According to AM05, KCoF$_3$ [P4/mmm, No. 123] ([100] axis strained uniaxially by -1%) has a density of states within about 0.4 eV of the Fermi level of 0.705 states/eV per atom, a largest spin moment on one atom of 2.622 μB, an energy relative to the unstrained cell of 0.234 meV/atom and a uniaxial stress, positive in tension of -0.940 GPa. In experiments on unstrained KCoF3 (P4/mmm), the ordered moment is 3.33 μB (powder, for Co, neutron diffraction).

At the GGA-PBEsol level, Au$_4$Ag$_5$Sn$_3$ [P3m1, No. 156] shows a density of states within about 0.4 eV of the Fermi level of 0.248 states/eV per atom.

According to GGA-PBE, LiAg$_3$Ir$_2$O$_6$ [C2/m, No. 12] ([010] axis strained uniaxially by -3%) has a density of states within about 0.4 eV of the Fermi level of 0.477 states/eV per atom, a spin polarisation near the Fermi level of -40.33 %, a largest spin moment on one atom of 0.622 μB, an energy relative to the unstrained cell of 3.382 meV/atom and a uniaxial stress, positive in tension of -2.559 GPa.

At the r²SCAN level, MoGe2C3 [P63mc] shows a density of states within about 0.4 eV of the Fermi level of 0.249 states/eV per atom.

According to GGA-PBE, Ti$_3$MoSi$_8$ [C222, No. 21] ((001)-plane biaxial strain: +1%) has a density of states within about 0.4 eV of the Fermi level of 0.318 states/eV per atom.

According to r2SCAN+D3(BJ)-ATM, TaNbRu2 [P4mm] (+4.5% biaxial strain in the (110) plane) has a density of states within about 0.4 eV of the Fermi level of 0.766 states/eV per atom.

At the GGA-PBEsol level, TiHf$_2$TaO$_8$ [P2, No. 3] (remark: doubtful: the average over energy may be far from the value at the Fermi level itself, and can even change the other way) shows a density of states within about 0.4 eV of the Fermi level of 0.312 states/eV per atom and a spin polarisation near the Fermi level of 72.55 %.

According to rev-vdW-DF2, Ti$_2$WMoTe$_8$ [P$\bar{6}$m2, No. 187] ([1$\bar{1}$00] axis strained uniaxially by -0.8%) has a density of states within about 0.4 eV of the Fermi level of 0.431 states/eV per atom, an energy relative to the unstrained cell of 0.460 meV/atom and a uniaxial stress, positive in tension of -0.629 GPa.